First-principles data

## ordered Hg0.25Zn0.75Se (#156)
Stillinger-Weber (force field) results
remark: without LO-TO splitting
highest-frequency Γ mode without LO–TO splitting: 329 cm⁻¹

## ordered In0.25Al0.75P0.5Sb0.5 (#115), in the InGa3P2Sb2 lattice
GGA-PBEsol results
remark: without LO-TO splitting
highest-frequency Γ mode without LO–TO splitting: 386 cm⁻¹

## Si5C (P3m1)
GGA-PBEsol results
remark: without LO-TO splitting
highest-frequency Γ mode without LO–TO splitting: 720 cm⁻¹

## GeSbTe3 (#160)
r2SCAN+rVV10 results
remark: without LO-TO splitting
highest-frequency Γ mode without LO–TO splitting: 193 cm⁻¹

## ordered Cd0.2Mg0.8S0.2Se0.8 (#44)
PET-OMAD-S (machine-learned potential) results
remark: without LO-TO splitting
highest-frequency Γ mode without LO–TO splitting: 344 cm⁻¹

## K2PtS2 (#71)
r2SCAN meta-GGA results
remark: without LO-TO splitting
highest-frequency Γ mode without LO–TO splitting: 351 cm⁻¹

## AuSbO4 (#82)
PET-MAD-S 1.6 (machine-learned potential) results
remark: without LO-TO splitting
highest-frequency Γ mode without LO–TO splitting: 734 cm⁻¹

## Ag3Al5 (Amm2)
MACE-MPA-0 (machine-learned potential) results
remark: without LO-TO splitting
highest-frequency Γ mode without LO–TO splitting: 262 cm⁻¹

## PdTl2Cl6 (#225)
HSE06 hybrid DFT results
remark: without LO-TO splitting
highest-frequency Γ mode without LO–TO splitting: 347 cm⁻¹

## KRbAuBr3I (#6)
GGA-PBEsol results
remark: without LO-TO splitting
highest-frequency Γ mode without LO–TO splitting: 180 cm⁻¹

## β-InSe (#194), uniaxial [1-100] strain of +1%
PET-OMat-S+D3(BJ) (machine-learned potential) results
remark: without LO-TO splitting
highest-frequency Γ mode without LO–TO splitting: 220 cm⁻¹
lab value: unstrained InSe (P63/mmc): highest zone-centre phonon 227 cm⁻¹ (micro-Raman at room temperature)

## ordered Cd0.5Hg0.5Se (#160)
r2SCAN+rVV10 results
remark: without LO-TO splitting
highest-frequency Γ mode without LO–TO splitting: 199 cm⁻¹